Calculated properties

compound	space group	case	experiment	theory	remark	result
2H-tin(IV) sulfide	-	2D slab, 1-layer	-	r2SCAN+D3(BJ)-ATM	-	cleaving energy 0.2 J m⁻²
SnPtS4	C2/m	-	-	r2SCAN+D3(BJ)	-	direction-averaged hole mass m_h (harmonic mean) 0.529 m_0
GeS2 (germanium(IV) sulfide)	P4_2/nmc	2D slab, 1-layer	-	PET-MAD-S 1.6+D3(BJ) (machine-learned potential)	-	cleaving energy 0.3 J m⁻²
(1 1 0)-oriented CoCu2Ti surface	P4mm	film thickness 8.6 Å	-	DFT-r2SCAN	-	DOS within ~0.2 eV of E_F 0.468 states/eV per atom
CdZnSeTe	P1	point defect Cu_{Zn} (next to 1 Se and 3 Te), sublattice concentration 1/6	-	DFT-r2SCAN	-	unit cell dimension a 4.269 angstrom; lattice parameter b 7.431 angstrom; lattice parameter c 11.54 angstrom; average distance from the dopant site to its 4 nearest neighbors 2.534 angstrom; relative change in mean atomic volume -1.412 %
MgPt2In3	R3m	point defect Cu_{Pt} (next to 5 In and 3 Mg), sublattice concentration 1/8	-	DFT-PBE	-	DOS within ~0.4 eV of E_F 0.380 states/eV per atom
NbSiC2	P6_3mc	-	-	DFT-PBEsol	-	DOS within ~0.2 eV of E_F 0.418 states/eV per atom
(0 1 0)-oriented TlGaAlP3 surface	Imm2	film thickness 8.0 Å	-	vdW-DF-cx	-	conduction band minimum below the vacuum level 4.2 eV
Al5GaAs4Sb2	Cm	-	-	DFT-PBE	-	compression modulus 59 GPa
PbSnSeTe	R3m	In substituting for Sn, 1 in 7	-	DFT-PBE	-	unit cell dimension a 4.461 angstrom; lattice parameter c 21.95 angstrom; average distance from the dopant site to its 6 nearest neighbors 3.166 angstrom
(1 1 0)-oriented body-centered cubic molybdenum surface	-	film thickness 15.6 Å	work function = 4.95 eV ((110) face)	DFT-r2SCAN	-	work function 4.6 eV
PbSnSTe	R3m	-	-	PW91	doubtful: the gap is so narrow that the bands may be inverted	direction-averaged hole mass m_h (harmonic mean) 0.100 m_0
(11-20)-oriented ferroelectric LN surface	R3c	film thickness 7.8 Å	LiNbO3 (R3c): electron affinity = 1.5 eV	HSE06@PBE	-	conduction band minimum below the vacuum level 3.4 eV
NiPS3 (nickel thiophosphate)	C2/m	2D slab, 2L	NiPS3 (C2/m): optical gap = 1.5 eV (nanostructure, 5 layers, absorbance onset)	r2SCAN+rVV10	not the ground state	calculated E_g 0.7 eV
Al2Cu	P-3m1	Si substituting for Al, 1 in 18	-	DFT-PBE	-	unit cell dimension a 2.861 angstrom; lattice parameter c 6.222 angstrom; average distance from the dopant site to its 12 nearest neighbors 2.764 angstrom; relative change in mean atomic volume -0.813 %
(0 1 0)-oriented ZrTiSi2 surface	Pmc2_1	film thickness 15.4 Å	-	DFT (LDA)	doubtful: it includes the strain energy of another functional's geometry	specific surface energy 2.7 J m⁻²
AuCuSn2	P-3m1	(10-10) surface, 7.5 Å film	-	DFT-PBE	-	specific surface energy 0.6 J m⁻²
W3MoS7Se	P3m1	point defect V_{Se}×, 48-atom simulation cell	-	PBE+D3(BJ)	-	calculated occupied-unoccupied gap 0.126 eV
LuRuB4	Pbam	C substituting for B (site 1 of 4), 6.25% C	-	DFT-r2SCAN	-	unit cell dimension a 5.866 angstrom; lattice parameter b 11.31 angstrom; lattice parameter c 3.515 angstrom; average distance from the dopant site to its 3 nearest neighbors 1.740 angstrom; relative change in mean atomic volume -0.760 %
ScInGa2Al4N8	I4mm	-	-	DFT-PBE	doubtful: the cell and its end members may not have kept one structure	ΔE_mix vs. P4mm ScGaAl2N4 and P4mm InGaAl2N4 14.81 meV/atom
(11-20)-oriented HfSiC2 surface	R3m	film thickness 8.3 Å	-	RPBE	-	conduction band minimum below the vacuum level 2.9 eV
ZrGeO4 (zirconium germanate)	C2/m	(1 0 0)-oriented surface, film thickness 16.9 Å	-	DFT-r2SCAN	-	conduction band minimum below the vacuum level 2.9 eV
Sn3GeS4Se4	-	2D slab	-	PET-OMat-S (machine-learned potential)	-	ΔE_f -0.3 eV atom⁻¹
InAlS3	R3c	point defect Br_{S}, sublattice concentration 1/18	-	DFT-PBE	-	unit cell dimension a 6.403 angstrom; lattice parameter c 17.32 angstrom; average distance from the dopant site to its 4 nearest neighbors 2.923 angstrom; relative change in mean atomic volume 3.203 %